{"compound": "BaPdAs₂", "space_group": "Pmma, #51", "method": "r2SCAN+rVV10", "average volume per atom [Å³/atom]": 27.0}
{"compound": "InGeBr₃", "space_group": "R3c, #161", "method": "r2SCAN+rVV10", "average volume per atom [Å³/atom]": 33.2}
{"compound": "CaTh(AsO₄)₂", "space_group": "I-4m2, #119", "method": "r²SCAN", "average volume per atom [Å³/atom]": 14.0}
{"compound": "BaB2C4", "space_group": "Amm2", "method": "r²SCAN", "average volume per atom [Å³/atom]": 13.4}
{"compound": "RaIrSb", "space_group": "P2₁3, #198", "method": "GGA-PBEsol", "average volume per atom [Å³/atom]": 29.5}
{"compound": "KYS₂", "space_group": "R-3m, #166", "method": "r²SCAN", "average volume per atom [Å³/atom]": 25.9, "expt.": "volume = 25.54 Å³/atom (293 K, diffraction)"}
{"compound": "CsTa(PO₄)₂", "space_group": "P2₁/m, #11", "method": "r²SCAN", "average volume per atom [Å³/atom]": 17.2}
{"compound": "Mg₂CdZn₃", "space_group": "R-3m, #166", "method": "r²SCAN", "average volume per atom [Å³/atom]": 17.6}